DFT results

We ran PBE+D3 on orthorhombic ordered Mg0.8Hg0.2O [Immm, no. 71] and found that its volume is 10.6 Å³ per atom. We ran PBE+D4 on zinc-blende GaSb [F-43m] (+2.4% biaxial strain in the (110) plane) and found that its volume is 30.0 Å³ per atom. In the lab, unstrained AuSn (P63/mmc) shows a volume of 22.35 Å³/atom (diffraction). When yuanjiangite (AuSn) (-2% uniaxial strain along [11-20]) is calculated with LAK, the volume is 24.9 Å³ per atom. We ran DFT (PBEsol) on WTiO4 [Pmn21] (at 2 GPa) and found that its volume is 10.7 Å³ per atom. When unstrained CuInTe2 (I-42d) is measured, the volume is 29.33 Å³/atom (diffraction). When CuInTe2 [I-42d] (-0.75% biaxial strain in the (100) plane) is calculated with SevenNet-l3i5 (machine-learned potential), the volume is 31.1 Å³ per atom. When orthorhombic ordered W0.5Mo0.5 [Cmme, no. 67] (+1% biaxial strain in the (010) plane) is calculated with MACE-MPA-0 (machine-learned potential), the volume is 16.0 Å³ per atom. Experimentally, CaFCl (P4/nmm) has a volume of 17.23 Å³/atom (diffraction). We ran DFT (PBE) on matlockite-type CaFCl and found that its volume is 17.7 Å³ per atom. When tetragonal Ni1 P1 Pd2 [I-4, no. 82] is calculated with DFT (PBE), the volume is 13.4 Å³ per atom. We ran vdW-DF-cx on monoclinic Li2 O2 Zn1 [P21/c, no. 14] and found that its volume is 10.3 Å³ per atom. When CoNi3Si4 [Pm] is calculated with DFT (PBEsol), the volume is 11.7 Å³ per atom. We ran DFT (r2SCAN) on orthorhombic Re1 W3 [Immm, no. 71] (+0.8% uniaxial strain along [010]) and found that its volume is 15.7 Å³ per atom. When AgInAu2Sn [P3m1] (at 4 GPa) is calculated with SevenNet-0 (machine-learned potential), the volume is 21.4 Å³ per atom. When tetragonal Ge1 Te4 Y2 [I-4m2, no. 119] is calculated with DFT (PBE), the volume is 32.7 Å³ per atom. When orthorhombic F1 N1 Nb1 [Cmmm, no. 65] is calculated with PET-MAD-S 1.6 (machine-learned potential), the volume is 12.6 Å³ per atom. When Hg4SSe3 [P3m1] is calculated with Stillinger-Weber (force field), the volume is 27.3 Å³ per atom. We ran MACE-MPA-0 (machine-learned potential) on In2BAs3 [P3m1] (-1% uniaxial strain along [0001]) and found that its volume is 24.4 Å³ per atom. In the lab, unstrained C (Fd-3m) shows a volume of 5.67 Å³/atom (293 K, diffraction). When cubic C [Fd-3m, no. 227] (+0.5% biaxial strain in the (001) plane) is calculated with DFT (PBE), the volume is 5.8 Å³ per atom. We ran DFT (PBE) on orthorhombic Ba1 O6 Sr1 Ti2 [Amm2, no. 38] and found that its volume is 12.8 Å³ per atom. In experiments on HgO (Imm2), the volume is 16.13 Å³/atom (diffraction). We ran DFT (PBE) on rocksalt HgO and found that its volume is 15.0 Å³ per atom. We ran DFT (PBE) on tetragonal Ag3 Al3 F6 N2 [P-4m2, no. 115] (at 8 GPa) and found that its volume is 11.3 Å³ per atom. As measured, NbN (Fm-3m) has a volume of 10.47 Å³/atom (diffraction). When NbN [Fm-3m] is calculated with DFT-LDA, the volume is 10.2 Å³ per atom. We ran r2SCAN+D3(BJ) on TaMo3S7Te [Cm] and found that its volume is 19.2 Å³ per atom. We ran DFT (PBE) on Nb2MnSi6 [C222] (+1% biaxial strain in the (001) plane) and found that its volume is 14.0 Å³ per atom. When Ni2OSe [R-3m] is calculated with revPBE, the volume is 12.4 Å³ per atom.